Calculated properties

ZrPd6Zn(110) slab in P4/mmm by r2SCAN → surface energy γ 1.78 J m⁻²
MgTiN2 in R-3m by optB86b-vdW → density 4.25 g cm⁻³, formation energy with respect to competing phases -102 meV per atom
Sc3Ga in P63/mmc by PBEsol (remark: the magnetic order is undecided) → largest atom-resolved magnetic moment 0.23 μB, magnetization 0.14 T, modulus of the electron spin polarization P(EF) 27 %, energy gain of the FM state over the most stable alternative spin configuration 3 meV per magnetic atom
Ni by r2SCAN+rVV10 → elongation of the Wulff polyhedron 1, equilibrium crystal shape (ECS) flatness 1, percentage of total facet area from the dominant form in the equilibrium morphology 57 %, weighted surface energy of the Wulff shape 2.643 J m⁻², formation energy ΔEf for a 5 nm crystallite 0.218 eV atom⁻¹, equilibrium morphology sphericity 0.94; vs experiment: mean surface energy = 2.28 J/m² (solid-vapor surface)
MnIrO4 in Cmmm by r2SCAN → formation energy from the elements -1.44 eV atom⁻¹
La2NiSb in Pnma by r2SCAN+rVV10 → shear modulus 31 GPa, modulus of elasticity 78 GPa
Ba2Nb5O9 in P4/mmm by PBEsol → atomic volume 13.1 Å^3/atom; vs experiment: volume = 13.29 Å³/atom (diffraction)
BaGeMoO6 in Fddd by HSE06 → atomic volume 16.3 Å^3/atom